Calculated properties

Q: What does DFT-HSE06 give for SnTi2Mg (P4/mmm)?
A: The calculated band gap is 0.00 eV.

Task: estimate the DFT-HSE06 result for orthorhombic OsB2 (under biaxial strain of +1% in the (001) plane).
Answer: calculated band gap 0.00 eV
Measurements on unstrained OsB2 (orthorhombic, Pmmn) find a band gap of 0 eV (metallic, no gap).

Q: What does DFT-r2SCAN give for B2AsN (P-4m2) (P = 4 GPa) (remark: doubtful: the gap is so narrow that the bands may be crossed or inverted)?
A: The calculated band gap is 0.13 eV.

Q: What does DFT-HSE06 give for Zr2InN (P63/mmc) (+1.5% biaxial strain in the (0001) plane, other dimensions held)?
A: The calculated band gap is 0.00 eV.

Q: What does MS2 give for Al2NiMo (P4/mmm)?
A: The calculated band gap is 0.00 eV.

Task: estimate the DFT-HSE06 result for YPdAl5 (P4/mmm) (on the lattice of YNiAl5).
Answer: calculated band gap 0.00 eV

Q: What does HSEsol give for Sc3HfZr2P6 (C2/m)?
A: The calculated band gap is 0.00 eV.

Task: estimate the DFT-PBEsol result for HgMg2O3 (I4/mmm).
Answer: calculated band gap 0.00 eV

Q: What does DFT-HSE06 give for Al2PtRu3Ti2 (P4/mmm)?
A: The calculated band gap is 0.00 eV.

Task: estimate the DFT-HSE06 result for B5N3PAs (Imm2) (P = 2 GPa).
Answer: calculated band gap 1.28 eV

Task: estimate the GW (G0W0 from r2SCAN) result for GaAl2InAs2Sb2 (Pm) (under biaxial strain of +1.5% in the (010) plane).
Answer: calculated band gap 0.75 eV

Task: estimate the PBEsol+SOC result for MnLiSb (P4/nmm) (remark: not the ground state).
Answer: calculated band gap 0.00 eV

Q: What does DFT-HSE06 give for Zn6ZrMg (P4/mmm)?
A: The calculated band gap is 0.00 eV.

Task: estimate the rVV10 result for NiPdTe4 (P2/m) ([001], [010] shear strain component = +6.75%).
Answer: calculated band gap 0.00 eV

Task: estimate the DFT-HSE06 result for ZnAgAsO4 (I-4).
Answer: calculated band gap 2.79 eV

Q: What does DFT (LDA) give for layered antiperovskite Li7O2Br3 (I4/mmm)?
A: The calculated band gap is 4.33 eV.

Q: What does DFT-HSE06 give for Al3NiLa (I4mm)?
A: The calculated band gap is 0.00 eV.

Q: What does HISS give for ZnCuMg4 (I422)?
A: The calculated band gap is 0.00 eV.

Task: estimate the DFT-HSE06 result for Li2CaI4 (C2/m).
Answer: calculated band gap 5.08 eV

Task: estimate the TASK result for cubic BAs (-2% [001] uniaxial strain).
Answer: calculated band gap 1.16 eV
In experiments on unstrained BAs (cubic (zinc blende), F-43m), the band gap is 1.82 eV (single crystal, 300 K, UV-visible absorption).

Task: estimate the HISS+SOC result for ordered TaSi0.5Ge1.5 (Cm) (at the lattice parameters of Mo2SiGe3).
Answer: calculated band gap 0.00 eV
When unstrained TaSi0.5Ge1.5 (alloy) is measured, the band gap is 0 eV (metallic, no gap).

Task: estimate the DFT-HSE06 result for SmLa2O4Br (P4/mmm).
Answer: calculated band gap 0.00 eV

Q: What does DFT-PBEsol give for NiCo2Ge2 (R3m) (+1.6% strain along [11-20], no Poisson relaxation)?
A: The calculated band gap is 0.00 eV.

Task: estimate the SCAN result for AlGa2PtLa (Imm2).
Answer: calculated band gap 0.00 eV